Computed values

According to PET-OMat-S (machine-learned potential), WGeSi (Cm, #8) ((001) biaxial strain, ε = -1%) has a cell volume per atom of 14.3 Å^3/atom.
At the GFN1-xTB (tight binding) level, Pb4SSe3 (R-3m) (+1% uniaxial strain along [11-20]) shows a cell volume per atom of 25.3 Å^3/atom.
According to PBEsol, Sr4Te3Se (Pm-3m, #221) has a cell volume per atom of 34.7 Å^3/atom.
At the revPBE level, LaYAl2O6 (R32, #155) ((0001) biaxial strain, ε = -0.5%) shows a cell volume per atom of 10.9 Å^3/atom.
As measured, Zr3GeO8 (I-42m) has a volume of 10.91 Å³/atom (diffraction). According to r2SCAN, Zr3GeO8 (Pmmm, #47) has a cell volume per atom of 10.5 Å^3/atom.
According to PET-OMat-S+D3(BJ) (machine-learned potential), Hg4S2SeTe (P3m1, #156) (P3m1 ordering, 10% unlike pairs) has a cell volume per atom of 29.0 Å^3/atom.
Experimentally, Na2S (Fm-3m) has a volume of 23.39 Å³/atom (diffraction). According to PBEsol, anticotunnite sodium monosulfide has a cell volume per atom of 21.1 Å^3/atom.
At the PBE level, Mn3SnC (Pm-3m) (+1% biaxial strain in the (001) plane) shows a cell volume per atom of 12.0 Å^3/atom.
According to SevenNet-l3i5 (machine-learned potential), HfZrGe2O8 (I-4, #82) ((100) biaxial strain, ε = +1.5%) has a cell volume per atom of 10.9 Å^3/atom.
At the MACE-MPA-0 (machine-learned potential) level, double perovskite ScBa2TaO6 (Fm-3m) (P4/mmm order with 100% unlike pairs) shows a cell volume per atom of 14.4 Å^3/atom.
At the PBE level, GaAlNSb (P-6m2, #187) shows a cell volume per atom of 21.0 Å^3/atom.
At the PET-OMat-S (machine-learned potential) level, HgZnTe2 (R3m) shows a cell volume per atom of 33.1 Å^3/atom.